Calculated properties

## KThO5As (No. 15)
r2SCAN meta-GGA results
electric field gradient Vzz at K: -3.59 ×10²¹ V/m²
potassium electric field gradient (EFG) asymmetry parameter: 0.55
absolute value of the nuclear quadrupole coupling constant of potassium: 5.23 MHz
position of the highest-frequency peak in the potassium NQR spectrum: 2.74 MHz
electric field gradient Vzz at Th: -53.0 ×10²¹ V/m²
thorium electric field gradient (EFG) asymmetry parameter: 0.81

## RhHf2Sc (No. 71)
r2SCAN meta-GGA results
electric field gradient Vzz at Sc: 2.47 ×10²¹ V/m²
scandium electric field gradient (EFG) asymmetry parameter: 0.19
absolute value of the nuclear quadrupole coupling constant of scandium: 13.1 MHz
position of the highest-frequency peak in the scandium NQR spectrum: 2.81 MHz
electric field gradient Vzz at Hf: 17.8 ×10²¹ V/m²
hafnium electric field gradient (EFG) asymmetry parameter: 0.71

## Sc2Y2Ge2C (No. 139)
r2SCAN meta-GGA results
electric field gradient Vzz at Ge: -2.50 ×10²¹ V/m²
germanium electric field gradient (EFG) asymmetry parameter: 0.00
absolute value of the nuclear quadrupole coupling constant of germanium: 11.9 MHz
position of the highest-frequency peak in the germanium NQR spectrum: 1.98 MHz
electric field gradient Vzz at C: 1.00 ×10²¹ V/m²
carbon electric field gradient (EFG) asymmetry parameter: 0.00

## TaMnRu2 (P4/mmm)
r2SCAN meta-GGA results
electric field gradient Vzz at Ta: 3.47 ×10²¹ V/m²
tantalum electric field gradient (EFG) asymmetry parameter: 0.01
absolute value of the nuclear quadrupole coupling constant of tantalum: 266 MHz
position of the highest-frequency peak in the tantalum NQR spectrum: 57.1 MHz
electric field gradient Vzz at Mn: 1.18 ×10²¹ V/m²
manganese electric field gradient (EFG) asymmetry parameter: 0.09

## Sn3Pt4YSr2 (No. 115)
r2SCAN meta-GGA results
electric field gradient Vzz at Sr: 2.13 ×10²¹ V/m²
strontium electric field gradient (EFG) asymmetry parameter: 0.10
absolute value of the nuclear quadrupole coupling constant of strontium: 15.7 MHz
position of the highest-frequency peak in the strontium NQR spectrum: 2.62 MHz
electric field gradient Vzz at Y: 7.41 ×10²¹ V/m²
yttrium electric field gradient (EFG) asymmetry parameter: 0.00

## CaCr3O13P3 (No. 11)
r2SCAN+U results
electric field gradient Vzz at Ca: 1.53 ×10²¹ V/m²
calcium electric field gradient (EFG) asymmetry parameter: 0.98
absolute value of the nuclear quadrupole coupling constant of calcium: 1.51 MHz
position of the highest-frequency peak in the calcium NQR spectrum: 0.290 MHz

## Ag2CoLa5 (No. 55)
r2SCAN meta-GGA results
electric field gradient Vzz at Co: -8.75 ×10²¹ V/m²
cobalt electric field gradient (EFG) asymmetry parameter: 0.62
absolute value of the nuclear quadrupole coupling constant of cobalt: 88.9 MHz
position of the highest-frequency peak in the cobalt NQR spectrum: 18.3 MHz
electric field gradient Vzz at Ag: 8.92 ×10²¹ V/m²
silver electric field gradient (EFG) asymmetry parameter: 0.91

## Ta2TiZnBa4O12 (No. 141)
r2SCAN meta-GGA results
electric field gradient Vzz at Ta: -26.1 ×10²¹ V/m²
tantalum electric field gradient (EFG) asymmetry parameter: 0.68
absolute value of the nuclear quadrupole coupling constant of tantalum: 2004 MHz
position of the highest-frequency peak in the tantalum NQR spectrum: 408 MHz

## K2RbCsOI2 (No. 107)
r2SCAN+rVV10 results
electric field gradient Vzz at O: -1.48 ×10²¹ V/m²
oxygen electric field gradient (EFG) asymmetry parameter: 0.00
absolute value of the nuclear quadrupole coupling constant of oxygen: 0.915 MHz
position of the highest-frequency peak in the oxygen NQR spectrum: 0.274 MHz

## IrAgO3 (No. 2)
r2SCAN meta-GGA results
electric field gradient Vzz at Ag: 4.40 ×10²¹ V/m²
silver electric field gradient (EFG) asymmetry parameter: 0.91

## Zn2NiV (No. 99)
r2SCAN meta-GGA results
electric field gradient Vzz at V: 1.66 ×10²¹ V/m²
vanadium electric field gradient (EFG) asymmetry parameter: 0.00
absolute value of the nuclear quadrupole coupling constant of vanadium: 2.08 MHz
position of the highest-frequency peak in the vanadium NQR spectrum: 0.446 MHz
electric field gradient Vzz at Ni: -0.50 ×10²¹ V/m²
nickel electric field gradient (EFG) asymmetry parameter: 0.00

## MnCoZnF6 (No. 163)
r2SCAN+U results
electric field gradient Vzz at F: -7.49 ×10²¹ V/m²
fluorine electric field gradient (EFG) asymmetry parameter: 0.42

## Sc3Pd2Ga7 (Cmmm)
r2SCAN meta-GGA results
electric field gradient Vzz at Pd: -4.29 ×10²¹ V/m²
palladium electric field gradient (EFG) asymmetry parameter: 0.01
absolute value of the nuclear quadrupole coupling constant of palladium: 68.5 MHz
position of the highest-frequency peak in the palladium NQR spectrum: 20.5 MHz

## Al3Fe6Mn (No. 11)
r2SCAN meta-GGA results
electric field gradient Vzz at Mn: 2.29 ×10²¹ V/m²
manganese electric field gradient (EFG) asymmetry parameter: 0.50
absolute value of the nuclear quadrupole coupling constant of manganese: 18.3 MHz
position of the highest-frequency peak in the manganese NQR spectrum: 5.25 MHz

## ZnNi2FeN (No. 123)
r2SCAN meta-GGA results
electric field gradient Vzz at Fe: -3.30 ×10²¹ V/m²
iron electric field gradient (EFG) asymmetry parameter: 0.00
electric field gradient Vzz at Ni: -3.12 ×10²¹ V/m²
nickel electric field gradient (EFG) asymmetry parameter: 0.12
absolute value of the nuclear quadrupole coupling constant of nickel: 12.2 MHz
position of the highest-frequency peak in the nickel NQR spectrum: 6.13 MHz

## Sr2P2S6 (No. 14)
r2SCAN meta-GGA results
electric field gradient Vzz at Sr: -1.87 ×10²¹ V/m²
strontium electric field gradient (EFG) asymmetry parameter: 0.36
absolute value of the nuclear quadrupole coupling constant of strontium: 13.8 MHz
position of the highest-frequency peak in the strontium NQR spectrum: 2.27 MHz
electric field gradient Vzz at P: 0.80 ×10²¹ V/m²
phosphorus electric field gradient (EFG) asymmetry parameter: 0.66

## AgCaSi2 (No. 62)
r2SCAN meta-GGA results
electric field gradient Vzz at Ca: -0.51 ×10²¹ V/m²
calcium electric field gradient (EFG) asymmetry parameter: 0.19
absolute value of the nuclear quadrupole coupling constant of calcium: 0.500 MHz
position of the highest-frequency peak in the calcium NQR spectrum: 0.107 MHz
electric field gradient Vzz at Ag: 4.02 ×10²¹ V/m²
silver electric field gradient (EFG) asymmetry parameter: 0.91

## ZnCu2Ni (No. 123)
r2SCAN meta-GGA results
electric field gradient Vzz at Ni: -2.32 ×10²¹ V/m²
nickel electric field gradient (EFG) asymmetry parameter: 0.00
absolute value of the nuclear quadrupole coupling constant of nickel: 9.09 MHz
position of the highest-frequency peak in the nickel NQR spectrum: 4.55 MHz
electric field gradient Vzz at Cu: 2.84 ×10²¹ V/m²
copper electric field gradient (EFG) asymmetry parameter: 0.86

## KZrVF7 (Pnna)
r2SCAN+U results
electric field gradient Vzz at K: 2.08 ×10²¹ V/m²
potassium electric field gradient (EFG) asymmetry parameter: 0.66
absolute value of the nuclear quadrupole coupling constant of potassium: 3.03 MHz
position of the highest-frequency peak in the potassium NQR spectrum: 1.62 MHz
electric field gradient Vzz at Zr: -4.73 ×10²¹ V/m²
zirconium electric field gradient (EFG) asymmetry parameter: 0.90

## Ga4Mg4Ba3 (No. 71)
r2SCAN meta-GGA results
electric field gradient Vzz at Mg: -0.37 ×10²¹ V/m²
magnesium electric field gradient (EFG) asymmetry parameter: 0.24
absolute value of the nuclear quadrupole coupling constant of magnesium: 1.80 MHz
position of the highest-frequency peak in the magnesium NQR spectrum: 0.535 MHz

## Rh4MnCa2P3 (No. 115)
r2SCAN meta-GGA results
electric field gradient Vzz at Ca: 1.00 ×10²¹ V/m²
calcium electric field gradient (EFG) asymmetry parameter: 0.58
absolute value of the nuclear quadrupole coupling constant of calcium: 0.982 MHz
position of the highest-frequency peak in the calcium NQR spectrum: 0.203 MHz
electric field gradient Vzz at Mn: 1.54 ×10²¹ V/m²
manganese electric field gradient (EFG) asymmetry parameter: 0.00

## SnAgBaTe3 (No. 11)
r2SCAN+rVV10 results
electric field gradient Vzz at Ag: 2.15 ×10²¹ V/m²
silver electric field gradient (EFG) asymmetry parameter: 0.43
electric field gradient Vzz at Ba: 3.91 ×10²¹ V/m²
barium electric field gradient (EFG) asymmetry parameter: 0.33
absolute value of the nuclear quadrupole coupling constant of barium: 22.3 MHz
position of the highest-frequency peak in the barium NQR spectrum: 11.4 MHz

## VZrTe4 (No. 10)
r2SCAN+rVV10 results
electric field gradient Vzz at Zr: -5.03 ×10²¹ V/m²
zirconium electric field gradient (EFG) asymmetry parameter: 0.45
absolute value of the nuclear quadrupole coupling constant of zirconium: 21.4 MHz
position of the highest-frequency peak in the zirconium NQR spectrum: 6.19 MHz
electric field gradient Vzz at V: 3.24 ×10²¹ V/m²
vanadium electric field gradient (EFG) asymmetry parameter: 0.96

## Fe4ScB4 (No. 86)
r2SCAN meta-GGA results
electric field gradient Vzz at Sc: 7.23 ×10²¹ V/m²
scandium electric field gradient (EFG) asymmetry parameter: 0.00
absolute value of the nuclear quadrupole coupling constant of scandium: 38.5 MHz
position of the highest-frequency peak in the scandium NQR spectrum: 8.25 MHz
electric field gradient Vzz at Fe: 5.22 ×10²¹ V/m²
iron electric field gradient (EFG) asymmetry parameter: 0.52

## PuCa2K3O6 (No. 12)
r2SCAN+U results
electric field gradient Vzz at Ca: 2.94 ×10²¹ V/m²
calcium electric field gradient (EFG) asymmetry parameter: 0.04
absolute value of the nuclear quadrupole coupling constant of calcium: 2.90 MHz
position of the highest-frequency peak in the calcium NQR spectrum: 0.621 MHz

## barite-type barium chromate
r2SCAN meta-GGA results
electric field gradient Vzz at Ba: 8.80 ×10²¹ V/m²
barium electric field gradient (EFG) asymmetry parameter: 0.47
absolute value of the nuclear quadrupole coupling constant of barium: 50.2 MHz
position of the highest-frequency peak in the barium NQR spectrum: 26.0 MHz
electric field gradient Vzz at Cr: -1.54 ×10²¹ V/m²
chromium electric field gradient (EFG) asymmetry parameter: 0.21
measured: field gradient asymmetry = 0.16 (for Cr, at room temperature, by nuclear magnetic resonance, on a powder)

## Zn3Sc3N (No. 227)
r2SCAN meta-GGA results
electric field gradient Vzz at Sc: -3.81 ×10²¹ V/m²
scandium electric field gradient (EFG) asymmetry parameter: 0.26
absolute value of the nuclear quadrupole coupling constant of scandium: 20.3 MHz
position of the highest-frequency peak in the scandium NQR spectrum: 4.32 MHz
electric field gradient Vzz at N: -0.52 ×10²¹ V/m²
nitrogen electric field gradient (EFG) asymmetry parameter: 0.00

## Ni3B7O13I (No. 219)
r2SCAN+U results
electric field gradient Vzz at Ni: 11.4 ×10²¹ V/m²
nickel electric field gradient (EFG) asymmetry parameter: 0.00
absolute value of the nuclear quadrupole coupling constant of nickel: 44.8 MHz
position of the highest-frequency peak in the nickel NQR spectrum: 22.4 MHz
electric field gradient Vzz at I: -1.25 ×10²¹ V/m²
iodine electric field gradient (EFG) asymmetry parameter: 0.00

## ZnRaPH (No. 156)
r2SCAN meta-GGA results
electric field gradient Vzz at P: -5.33 ×10²¹ V/m²
phosphorus electric field gradient (EFG) asymmetry parameter: 0.00
electric field gradient Vzz at H: 0.34 ×10²¹ V/m²
hydrogen electric field gradient (EFG) asymmetry parameter: 0.00
absolute value of the nuclear quadrupole coupling constant of hydrogen: 0.024 MHz
position of the highest-frequency peak in the hydrogen NQR spectrum: 0.018 MHz

## SnSCNF (No. 62)
r2SCAN+rVV10 results
electric field gradient Vzz at Sn: -20.0 ×10²¹ V/m²
tin electric field gradient (EFG) asymmetry parameter: 0.25
electric field gradient Vzz at C: -3.35 ×10²¹ V/m²
carbon electric field gradient (EFG) asymmetry parameter: 0.04
electric field gradient Vzz at N: -1.72 ×10²¹ V/m²
nitrogen electric field gradient (EFG) asymmetry parameter: 0.19

## Gd3IrGa2AlGe2 (Amm2)
r2SCAN meta-GGA results
electric field gradient Vzz at Ga: -9.70 ×10²¹ V/m²
gallium electric field gradient (EFG) asymmetry parameter: 0.35
absolute value of the nuclear quadrupole coupling constant of gallium: 40.1 MHz
position of the highest-frequency peak in the gallium NQR spectrum: 20.5 MHz
electric field gradient Vzz at Al: -3.59 ×10²¹ V/m²
aluminum electric field gradient (EFG) asymmetry parameter: 0.31

## ordered Hf0.5Zr0.5C (No. 123)
r2SCAN meta-GGA results
electric field gradient Vzz at Hf: -0.33 ×10²¹ V/m²
hafnium electric field gradient (EFG) asymmetry parameter: 0.00
absolute value of the nuclear quadrupole coupling constant of hafnium: 26.9 MHz
position of the highest-frequency peak in the hafnium NQR spectrum: 5.77 MHz
electric field gradient Vzz at Zr: 0.15 ×10²¹ V/m²
zirconium electric field gradient (EFG) asymmetry parameter: 0.00